Calculated properties

| Compound | Space group | Case | Method | Remark | Volume [Å³ per atom] | experiment |
|---|---|---|---|---|---|---|
| cubic Laves phase V2Hf | - | - | r2SCAN | - | 16.1 | volume 16.97 Å³/atom (diffraction) |
| Mo-Au-Al compound MoAu6Al | P4/mmm | - | EAM (force field) | not the ground state | 17.1 | - |
| scandium zirconium fluoride (ScZrF6) | Fm-3m | - | HSE06 | - | 17.5 | - |
| calcium gold antimonide (CaAuSb) | P6_3mc | - | rSCAN | - | 25.2 | CaAuSb (P63/mmc): volume 23.85 Å³/atom (diffraction) |
| stannite-type SnZnAg2S4 | - | (001) in-plane biaxial strain of +1.5% | r2SCAN+rVV10 | - | 22.8 | - |
| tetragonal SiS2 | I-42d | (110) in-plane biaxial strain of -1.6% | PET-OMAD-S+D3(BJ) (machine-learned potential) | - | 19.9 | unstrained SiS2 (I-42d): volume 21.34 Å³/atom (diffraction) |
| ordered BCl0.5Br2.5 | Pm | at 4 GPa | vdW-DF | - | 25.7 | - |
| Nb2PdS4Se2 | C2/m | -1% strain applied along the [010] axis | HSE06+D3(BJ) | - | 18.6 | - |
| zinc telluride (ZnTe) | - | (001) in-plane biaxial strain of -0.5% | PBEsol | - | 27.8 | unstrained ZnTe (F-43m): volume 28.22 Å³/atom (diffraction) |
| ordered Cd0.8Hg0.2O | I4/m | - | LDA | - | 12.8 | - |
| potassium gold carbide (KAuC2) | P4_2/mmc | - | PBEsol | - | 24.4 | - |
| beryllium zinc cadmium telluride (Be2ZnCd3Te6) | P1 | - | SevenNet-0 (machine-learned potential) | - | 30.0 | - |